Fe2O3 (C2/c): theory against experiment

Volume: calculated: r2SCAN+U 10.93 Å³/atom; HSE06 10.84 Å³/atom | lab: 10.07 Å³/atom (293 K, diffraction)